orthorhombic AuAlS₂ (No. 49) by DD-PBE0 → theoretical electronic band gap 2.22 eV
rhombohedral SrMgS₂O₈ (No. 148), +1.5% isotropic strain within the (0001) plane by GGA-PBEsol → energy difference ΔE with respect to the unstrained lattice 2.032 meV per atom, direction-averaged in-plane stress σ_ip (positive for tension) 1.814 GPa
tetragonal TiCu₂Pt₂ (No. 139) by GGA-PBEsol → lowest q = 0 optical phonon frequency ν_opt (minus sign if imaginary) 106.5 cm^-1
hexagonal BaO (No. 186) by DD-RSH-CAM → theoretical direct gap E_g,dir 5.162 eV [experiment: BaO (NaCl type, Fm-3m): smallest direct gap 3.98 eV (single crystal, 2 K, direct gap at X point)]
MnCo2Ge (Fm-3m) by HSE → near-Fermi-level density of states (DOS, window half-width ≈ 0.2 eV) 0.479 states/eV per atom, spin polarization around the Fermi energy -30.91 %, largest atomic spin magnetic moment 3.660 μB [experiment: ordered moment 3.25 μB (for Mn, XMCD)]
tetragonal ZrTiZnGa (No. 119) by LDA (VWN) → theoretical electronic band gap 0.00 eV
orthorhombic W₂TaMo₃ (No. 35), same cell size and shape as Ti₂TaMo₃ by GGA-PBEsol → near-Fermi-level density of states (DOS, window half-width ≈ 0.2 eV) 0.475 states/eV per atom, direction-averaged Drude plasma frequency 7.097 eV, orientation-averaged ρλ product 8.245 10⁻¹⁶ Ω m²
hexagonal Y₃CuAl₃Sn₂ (No. 189) by GGA-PBEsol → cell volume per atom 21.3 Å³/atom
rhombohedral MgZn₄S₄Se (No. 160) by PET-OMAD-S (machine-learned potential) → bulk modulus K 68 GPa
NbCo5 (Cmmm) by r²SCAN → cell volume per atom 11.7 Å³/atom
Zr2TiSe4Te2 (C2/m) by rev-vdW-DF2 → near-Fermi-level density of states (DOS, window half-width ≈ 0.2 eV) 0.290 states/eV per atom
rhombohedral BN, +1.5% strain applied along the [11-20] axis by r²SCAN+rVV10 → lattice parameter along the a axis 2.505 Å, cell parameter along the c axis 9.683 Å, mass density 2.328 g/cc, ⟨d_NN⟩ 1.445 Å, minimum distance from B to its nearest neighbors 1.445 Å, longest B bond length in the first coordination shell 1.457 Å [experiment: unstrained BN (r-BN, R3m): a = 2.504, c = 10 Å (298 K, X-ray structural analysis); unstrained BN (rhombohedral, R3m): density 2.25 g/cm³]
spinel CdGa₂O₄ (No. 227) by HSE → theoretical direct gap E_g,dir 3.523 eV [experiment: band gap 3.5 eV (powder, diffuse reflectance)]
tetragonal HfZrMo₂Ge₂ (No. 107) by MACE-MPA-0 (machine-learned potential) → lowest q = 0 optical phonon frequency ν_opt (minus sign if imaginary) 79.12 cm^-1
tetragonal W₂Co₆Al₃Cu (No. 107) by PBEsol+DMFT → long-time d-shell moment in the paramagnet (maximum over sites) 0.203 μB, largest instantaneous d-shell magnetic moment 1.445 μB, effective mass enhancement 1.375
MgTiRhGa (F-43m) by TM → effective mass of electrons 1.63 m₀
SiSn (P-6m2) by TM → cell volume per atom 26.6 Å³/atom
TaNb3TiN5 (P3m1) by GGA-PBEsol → bulk modulus K 328 GPa
infinite-layer CaCuO₂, (110) plane strained biaxially by +1.6%, remaining dimensions unchanged by r²SCAN → electron-phonon coupling constant λ 0.126, conduction-electron mean free path at 300 K 27.47 nm
monoclinic La₂YScO₈ (No. 8) by HSE → cell volume per atom 13.5 Å³/atom
tetragonal SrCo₂Sn₂ (No. 139) by SevenNet-l3i5 (machine-learned potential) (remark: without LO-TO splitting) → ω_max(Γ) 195 cm^-1
tetragonal LiZn₂AlSe₄ (No. 121) by HISS → stiffness matrix element C13 45.42 GPa, stiffness matrix element C33 77.87 GPa, stiffness matrix element C44 36.97 GPa, polycrystalline Poisson's ratio ν (Hill average) 0.294, aggregate compressional wave velocity V_P 4.535 km s⁻¹, polycrystalline shear wave velocity 2.451 km s⁻¹
orthorhombic Rb₃Li₂I₅ (No. 71) by AK13 → theoretical electronic band gap 6.86 eV
V6CoPd (Pm-3) by SevenNet-0 (machine-learned potential) → lowest q = 0 optical phonon frequency ν_opt (minus sign if imaginary) 76.71 cm^-1